{"compound": "Al2EuS4", "space_group": "Cccm", "method": "HSE06", "calculated smallest valence-to-conduction band separation at the same k-point [eV]": 3.23}
{"compound": "Al2Zn3Te6", "space_group": "R3", "method": "HSEsol", "calculated smallest valence-to-conduction band separation at the same k-point [eV]": 2.53, "calculated band gap with SOC [eV]": 2.22, "D_calc [g/cm^3]": 5.21, "signed distance to the hull of all other phases (positive above) [meV/atom]": 20}
{"compound": "montroydite (HgO)", "space_group": "Pnma", "experimental value": "band gap 1.9 eV (montroydite), density 11.23 g/cm³ (montroydite, specific gravity)", "method": "r2SCANh", "calculated smallest valence-to-conduction band separation at the same k-point [eV]": 2.78, "calculated band gap with SOC [eV]": 2.39, "D_calc [g/cm^3]": 10.77, "signed distance to the hull of all other phases (positive above) [meV/atom]": -362}
{"compound": "MgSbO3", "space_group": "R3", "method": "HSE06", "calculated smallest valence-to-conduction band separation at the same k-point [eV]": 3.15}
{"compound": "Rb2Te2", "space_group": "P-62m", "method": "HSE06", "calculated smallest valence-to-conduction band separation at the same k-point [eV]": 1.75}
{"compound": "CuScAs2O7", "space_group": "C2", "method": "HSE06", "calculated smallest valence-to-conduction band separation at the same k-point [eV]": 2.36, "calculated band gap with SOC [eV]": 2.11}
{"compound": "InScS3", "space_group": "Fddd", "method": "HSE06", "calculated smallest valence-to-conduction band separation at the same k-point [eV]": 2.15}
{"compound": "SnAlAgS4", "space_group": "I-4", "method": "HSE06", "calculated smallest valence-to-conduction band separation at the same k-point [eV]": 2.85}
{"compound": "MgO", "space_group": "Fm-3m", "experimental value": "band gap 7.8 eV (direct)", "method": "HSE06", "calculated smallest valence-to-conduction band separation at the same k-point [eV]": 6.61}
{"compound": "La4O4S3", "space_group": "Amm2", "method": "HSE06", "calculated smallest valence-to-conduction band separation at the same k-point [eV]": 3.40, "calculated band gap with SOC [eV]": 3.40}
{"compound": "HgAg2GeTeSe3", "space_group": "P1", "method": "r2SCANh", "calculated smallest valence-to-conduction band separation at the same k-point [eV]": 0.81, "D_calc [g/cm^3]": 6.38, "signed distance to the hull of all other phases (positive above) [meV/atom]": 18}
{"compound": "Zn2MoO7S", "space_group": "P21", "method": "r2SCAN", "calculated smallest valence-to-conduction band separation at the same k-point [eV]": 3.55}
{"compound": "Ru2Gd5O12", "space_group": "C2/m", "method": "HSE06", "calculated smallest valence-to-conduction band separation at the same k-point [eV]": 2.11}
{"compound": "ZnCdGe2As4", "space_group": "I-4", "method": "HSE06+D3", "calculated smallest valence-to-conduction band separation at the same k-point [eV]": 0.96, "calculated band gap with SOC [eV]": 0.87, "D_calc [g/cm^3]": 5.61, "signed distance to the hull of all other phases (positive above) [meV/atom]": 8}
{"compound": "Rh2MgS4", "space_group": "Fd-3m", "method": "HSE06", "calculated smallest valence-to-conduction band separation at the same k-point [eV]": 2.24, "calculated band gap with SOC [eV]": 2.17}
{"compound": "Cs2Te3", "space_group": "Cmc21", "method": "HSE06", "calculated smallest valence-to-conduction band separation at the same k-point [eV]": 1.26}
{"compound": "Na2Si2S5", "space_group": "Cmcm", "method": "HSE06", "calculated smallest valence-to-conduction band separation at the same k-point [eV]": 4.53}
{"compound": "BaTi6O13", "space_group": "P-1", "method": "HSE06", "calculated smallest valence-to-conduction band separation at the same k-point [eV]": 4.42, "calculated band gap with SOC [eV]": 4.38, "D_calc [g/cm^3]": 4.58, "signed distance to the hull of all other phases (positive above) [meV/atom]": 10}
{"compound": "marcasite-type RuAs2", "experimental value": "band gap 0.8 eV", "method": "HSE06", "calculated smallest valence-to-conduction band separation at the same k-point [eV]": 1.55, "calculated band gap with SOC [eV]": 0.97}
{"compound": "Ag2SiTe2Se", "space_group": "Cmc21", "method": "HSE06", "calculated smallest valence-to-conduction band separation at the same k-point [eV]": 1.42}
{"compound": "Sc3SbO7", "space_group": "Cmcm", "method": "HSE06", "calculated smallest valence-to-conduction band separation at the same k-point [eV]": 5.30, "D_calc [g/cm^3]": 4.89, "signed distance to the hull of all other phases (positive above) [meV/atom]": 61}
{"compound": "La2TeS2", "space_group": "P-3m1", "method": "HSE06+D3", "calculated smallest valence-to-conduction band separation at the same k-point [eV]": 2.96, "calculated band gap with SOC [eV]": 2.48, "D_calc [g/cm^3]": 5.41, "signed distance to the hull of all other phases (positive above) [meV/atom]": 2}
{"compound": "TaSbO4", "space_group": "I41/amd", "experimental value": "TaSbO4 (Pna21): band gap 3.7 eV (powder, diffuse reflectance)", "method": "r2SCAN+rVV10", "calculated smallest valence-to-conduction band separation at the same k-point [eV]": 2.54}
{"compound": "NbMgLaSrO6", "space_group": "Pc", "method": "HSE06", "calculated smallest valence-to-conduction band separation at the same k-point [eV]": 5.18}